Calculated properties

Task: estimate the r2SCAN meta-GGA result for ZnNiF4 (#65).
Answer: atomic volume 11.3 A^3/atom

Task: estimate the r2SCAN meta-GGA result for Dy4Rh7Sn6 (#229).
Answer: atomic volume 19.5 A^3/atom

Task: estimate the r2SCAN meta-GGA result for HfOsSi (#11).
Answer: atomic volume 15.8 A^3/atom

Task: estimate the r2SCAN+U result for Li2Fe2(SO4)2F3 (#1).
Answer: atomic volume 10.8 A^3/atom

Task: estimate the HSE06 hybrid DFT result for BaReO3N (#14).
Answer: atomic volume 18.2 A^3/atom

Task: estimate the DFT (PBE) result for K2PtS2 (Immm).
Answer: atomic volume 25.0 A^3/atom
In the lab, it shows a volume of 23.82 Å³/atom (diffraction).

Task: estimate the r2SCAN+rVV10 result for La2CuInSe5 (#36).
Answer: atomic volume 24.1 A^3/atom
In the lab, La2CuInSe5 (Pnma) shows a volume of 24.26 Å³/atom (295 K, diffraction).

Q: What does DFT (PBE) give for Ca2Zr3Ni5Sb5 (Imm2)?
A: The atomic volume is 20.2 A^3/atom.

Q: What does r2SCAN+U give for La2NiRhO6 (#14)?
A: The atomic volume is 12.3 A^3/atom.

Q: What does DFT (PBE) give for Gd2ScB6 (P6/mmm)?
A: The atomic volume is 11.6 A^3/atom.

Task: estimate the r2SCAN meta-GGA result for Zr4NiCu (I422).
Answer: atomic volume 18.6 A^3/atom

Task: estimate the DFT (PBE) result for Lu7Au2Te2 (Imm2).
Answer: atomic volume 26.4 A^3/atom